Q: What does PET-OMAD-S (machine-learned potential) give for CaCdCu4O6 (Pmm2) (+3% biaxial strain in the (100) plane, other dimensions held) (remark: without LO-TO splitting)?
A: The top zone-centre optical mode is 589 cm^-1.

Task: estimate the DFT-r2SCAN result for CGe4Pb (P3m1) (remark: without LO-TO splitting).
Answer: top zone-centre optical mode 656 cm^-1

Task: estimate the CHGNet 0.3.0 (machine-learned potential) result for ZrTe (P-6m2) (+0.75% uniaxial strain along [11-20]) (remark: doubtful: it relaxed to a cell whose proportions differ from the given one's by over 8%; without LO-TO splitting).
Answer: top zone-centre optical mode 151 cm^-1

Task: estimate the DFT-r2SCAN result for As2CuO2Y2Zn (P-4m2) (+1.6% biaxial strain in the (110) plane) (remark: without LO-TO splitting).
Answer: top zone-centre optical mode 543 cm^-1

Task: estimate the PET-OMat-S (machine-learned potential) result for CCuNb2S2 (P3m1) (remark: without LO-TO splitting).
Answer: top zone-centre optical mode 594 cm^-1

Q: What does DFT-PBEsol give for ordered Si0.125Ge0.875 (P-4m2) (-1% uniaxial strain along [110]) (remark: without LO-TO splitting)?
A: The top zone-centre optical mode is 391 cm^-1.

Task: estimate the optB88-vdW result for STi2 (P6_3/mmc) (remark: without LO-TO splitting).
Answer: top zone-centre optical mode 351 cm^-1

In the lab, unstrained Mg2Si (Fm-3m) shows a highest zone-centre phonon of 266.9 cm⁻¹ (300 K, infrared-active TO mode).
Task: estimate the DFT-PBEsol result for beta-Mg2Si (+1.5% biaxial strain in the (110) plane) (remark: without LO-TO splitting).
Answer: top zone-centre optical mode 279 cm^-1

Task: estimate the EAM (force field) result for AlCo5Ta2 (C222) (remark: without LO-TO splitting).
Answer: top zone-centre optical mode 342 cm^-1

Task: estimate the SevenNet-0+D3(BJ) (machine-learned potential) result for AlGeSbSe (P3m1) (remark: without LO-TO splitting).
Answer: top zone-centre optical mode 376 cm^-1

Task: estimate the MACE-MPA-0 (machine-learned potential) result for CoCsS2 (Immm) (remark: doubtful: it relaxed to a cell whose proportions differ from the given one's by over 8%; without LO-TO splitting).
Answer: top zone-centre optical mode 311 cm^-1

Task: estimate the DFT-PBEsol result for AgAuMgZr (F-43m) (remark: without LO-TO splitting).
Answer: top zone-centre optical mode 242 cm^-1